First-principles data

DFT-PBEsol predicts that Na2CoSe2 in Ibam (remark: not the ground state) has a unit-cell parameter a of 6.399 Å, a lattice parameter b of 11.90 Å and a cell length c of 5.718 Å. DFT-r2SCAN predicts that BaHISe in Cmc2₁ has a unit-cell parameter a of 5.452 Å, a lattice parameter b of 9.436 Å, a cell length c of 11.15 Å, a ρ_calc of 3.985 g cm⁻³, a mean NN distance of 2.401 Å and an average nearest-neighbor distance around I (CN = 13) of 3.864 Å. DFT-r2SCAN gives a N-on-S substitution (site 2 of 3) in Ag₂GeS₄Sb in Pmn2₁ (1 in 16) a unit-cell parameter a of 9.653 Å, a lattice parameter b of 6.248 Å, a cell length c of 5.971 Å, an average bond length at the dopant site (4 nearest neighbors) of 2.115 Å and a relative change in volume per atom of -0.261 %. DFT-r2SCAN predicts that Ag₂Pd₉Sc in P4/mmm has a unit-cell parameter a of 3.965 Å and a cell length c of 11.86 Å. DFT-r2SCAN predicts that a P-on-C substitution (next to 3 Mo and 3 Nb) in AlC₃Mo₂Nb₂ in P6₃/mmc (4.17% P) has a unit-cell parameter a of 3.137 Å, a cell length c of 23.71 Å, an average bond length at the dopant site (6 nearest neighbors) of 2.365 Å and a relative change in volume per atom of 1.214 %. DFT-r2SCAN gives HfTi3Cu2 in P4mm a unit-cell parameter a of 3.002 Å, a cell length c of 10.67 Å, a ρ_calc of 7.759 g cm⁻³, a mean NN distance of 2.704 Å and a smallest interatomic separation of 2.647 Å. DFT-PBEsol predicts that Si substituting for P in Cu3P in P63cm (1 in 6) has a unit-cell parameter a of 6.848 Å, a cell length c of 7.110 Å, an average bond length at the dopant site (8 nearest neighbors) of 2.390 Å and a relative change in volume per atom of 0.020 %. DFT-r2SCAN predicts that C₄Si₂TaTi₅ in P3̄m1 has a unit-cell parameter a of 3.079 Å and a cell length c of 17.76 Å. DFT-r2SCAN gives a C-on-Ga substitution in chalcopyrite AgGaS₂ in I4̄2d (1 in 8) a unit-cell parameter a of 5.730 Å, a cell length c of 10.15 Å, an average bond length at the dopant site (4 nearest neighbors) of 1.948 Å and a relative change in volume per atom of -3.227 %. DFT-r2SCAN predicts that a S-on-Se substitution in SeSi₂TeZr₂ in P4mm (12.5% S) has a unit-cell parameter a of 3.624 Å, a cell length c of 9.528 Å, an average bond length at the dopant site (4 nearest neighbors) of 2.681 Å and a relative change in volume per atom of -0.225 %. r2SCAN+D3(BJ) gives CuP2O4H4 in P21/c a unit-cell parameter a of 7.036 Å, a lattice parameter b of 5.275 Å, a cell length c of 6.156 Å and a β (conventional cell) of 98.16 deg. Measurements on it find a = 7.219, b = 5.346, c = 6.252 Å (270 K, X-ray diffraction, on the paper's own axes). DFT-r2SCAN gives Hf₂O₇Sr₃ in Ccce a unit-cell parameter a of 5.729 Å, a lattice parameter b of 21.29 Å and a cell length c of 5.728 Å. DFT-HSE06 gives an As-on-N substitution in BeCN₂ in I4̄2d (1 in 24) a unit-cell parameter a of 7.933 Å, a cell length c of 5.045 Å, a mean nearest-neighbor distance dNN of the dopant site of 1.717 Å and a relative change in volume per atom of 4.803 %. DFT-r2SCAN predicts that Cs₂F₅Mn in P4/mmm (remark: not the ground state) has a unit-cell parameter a of 6.370 Å and a cell length c of 4.272 Å. Experiment gives it a = 6.42, c = 4.229 Å (298 K, X-ray diffraction). DFT-r2SCAN predicts that FeSbZr in P6₃mc has a unit-cell parameter a of 4.405 Å, a cell length c of 6.725 Å, a ρ_calc of 7.898 g cm⁻³, a mean NN distance of 2.665 Å and a smallest interatomic separation of 2.628 Å. DFT-r2SCAN gives GeHgRb₂Se₄ in I4̄2m a unit-cell parameter a of 8.307 Å, a cell length c of 6.992 Å, a ρ_calc of 5.231 g cm⁻³, a mean NN distance of 2.700 Å and a smallest interatomic separation of 2.387 Å. DFT-r2SCAN gives SrPtNiGa2 in P4/nmm a unit-cell parameter a of 4.337 Å and a cell length c of 9.970 Å. DFT-PBEsol predicts that N substituting for O (5-fold site) in LaFeO3 in Pnma (1 in 24) has a unit-cell parameter a of 5.376 Å, a lattice parameter b of 7.595 Å, a cell length c of 5.436 Å, an average bond length at the dopant site (2 nearest neighbors) of 1.832 Å and a relative change in volume per atom of -0.186 %. DFT-r2SCAN predicts that a Ta-on-vanadium substitution in Cr₃V₂ in I4/mmm (1 in 10) has a unit-cell parameter a of 2.894 Å, a cell length c of 14.55 Å, an average bond length at the dopant site (8 nearest neighbors) of 2.569 Å and a relative change in volume per atom of 1.808 %. DFT-r2SCAN predicts that Al₆CuNi₃Pt₂ in Cm has a unit-cell parameter a of 12.51 Å, a lattice parameter b of 4.162 Å and a cell length c of 7.253 Å. DFT-r2SCAN predicts that Ba₂LuO₆Sb in Fm3̄m has a unit-cell parameter a of 8.364 Å. DFT-PBEsol gives a (001) film of YAl (about 11 Å thick) a unit-cell parameter a of 3.717 Å, a lattice parameter b of 11.57 Å, a mean NN distance of 2.890 Å and a vertical height h between the lowest and highest atoms of 8.959 Å. r2SCAN+D3(BJ) predicts that a Te-on-Sb substitution (site 2 of 2) in S₂Sb in C2/m (1 in 12) has a unit-cell parameter a of 15.22 Å, a lattice parameter b of 3.963 Å, a cell length c of 11.46 Å, an average bond length at the dopant site (5 nearest neighbors) of 2.725 Å and a relative change in volume per atom of 0.161 %. r2SCAN+D3(BJ) predicts that a S-on-Te substitution (3-fold site) in hexagonal Sb₂Te in P3̄m1 (1 in 12) has a unit-cell parameter a of 4.287 Å, a cell length c of 17.77 Å, an average bond length at the dopant site (3 nearest neighbors) of 2.694 Å and a relative change in volume per atom of -0.954 %.